DFT results

When RuGe2 (I4/mcm) is calculated with r²SCAN+SOC, the volume is 16 Å3/atom. When V6PtSi (Pm-3) is calculated with DFT (LDA), the volume is 13 Å3/atom. When Ca2MgAsSb (Cmc2_1) is calculated with DFT-r2SCAN, the volume is 28 Å3/atom. When Nb2Co2NiAl (P2/m) is calculated with DFT-PBEsol, the volume is 13 Å3/atom. We ran PET-OMat-S+D3(BJ) (machine-learned potential) on Mg3Cd2ZnSe6 (P3m1) and found that its volume is 26 Å3/atom. We ran DFT-r2SCAN on YCu2GeAs (I4mm) and found that its volume is 17 Å3/atom. When YSc2GaC (P4/mmm) is calculated with DFT-PBEsol, the volume is 19 Å3/atom. We ran DFT-HSE06 on NiPtAg2O4 (P2/m) and found that its volume is 13 Å3/atom. When NaAgS (Cmme) is calculated with MACE-MPA-0 (machine-learned potential), the volume is 25 Å3/atom. When Ba2MnO3 (Immm) is calculated with DFT-PBEsol, the volume is 17 Å3/atom. In experiments on Ba2MnO3 (Cc), the volume is 17.88 Å³/atom (diffraction). We ran DFT-r2SCAN on double perovskite Sr2AlNbO6 (+2% biaxial strain in the (001) plane) and found that its volume is 12 Å3/atom. When Ba2AuIn3 (Cm) (-1.5% biaxial strain in the (001) plane) is calculated with DFT-r2SCAN, the volume is 31 Å3/atom. When PdCu2Al (P4/mmm) is calculated with DFT-r2SCAN, the volume is 13 Å3/atom. We ran PET-OMat-S (machine-learned potential) on Ni5Sn (Cmmm) and found that its volume is 12 Å3/atom. When Rb2AgAsF6 (Fm-3m) is calculated with PET-MAD-S 1.6 (machine-learned potential), the volume is 17 Å3/atom. We ran PET-OMAD-S (machine-learned potential) on hexagonal diamond Si (P6_3/mmc) (+2% biaxial strain in the (11-20) plane) and found that its volume is 21 Å3/atom. Experiment gives unstrained Si (Fd-3m) a volume of 20.02 Å³/atom (298 K, diffraction). When GeCd2Zn3O6 (R3) is calculated with DFT-r2SCAN, the volume is 14 Å3/atom. When VCo (Pm-3m) is calculated with HISS, the volume is 13 Å3/atom. When fluorite CdF2 (Fm-3m) (-0.75% uniaxial strain along [111]) is calculated with PBEsol+D3, the volume is 13 Å3/atom. In experiments on unstrained CdF2 (Fm-3m), the volume is 13.03 Å³/atom (diffraction). We ran PET-OMat-S (machine-learned potential) on Sc3YAl8 (P3m1) and found that its volume is 19 Å3/atom. When BiYO3 (R-3) is calculated with rVV10, the volume is 16 Å3/atom. We ran PET-OMat-S (machine-learned potential) on Ag2HgSnSe2Te2 (Fmm2) and found that its volume is 32 Å3/atom. When SrPbCu2As2 (P-3m1) is calculated with DFT-r2SCAN, the volume is 22 Å3/atom. We ran DFT-r2SCAN on SrLaPd2 (P4/mmm) and found that its volume is 25 Å3/atom. When Mg2SnS3O (Cm) is calculated with DFT-HSE06, the volume is 21 Å3/atom. We ran HSE06+D3 on GaSF (R3m) (at 2 GPa) and found that its volume is 18 Å3/atom. When RbCdYF6 (P312) is calculated with DFT-r2SCAN, the volume is 20 Å3/atom. We ran vdW-DF-cx on Ti3TaC (Pm-3m) and found that its volume is 15 Å3/atom. We ran DFT-PBEsol on wurtzite CdSe (P63mc) and found that its volume is 28 Å3/atom. Measurements on it find a volume of 28.05 Å³/atom (diffraction). When LiZn2ScSe4 (I-42m) is calculated with MACE-MPA-0 (machine-learned potential), the volume is 25 Å3/atom. We ran optPBE-vdW on BiSbSSe2 (P3m1) and found that its volume is 29 Å3/atom. We ran optB86b-vdW on Ti5W (P4/mmm) and found that its volume is 17 Å3/atom.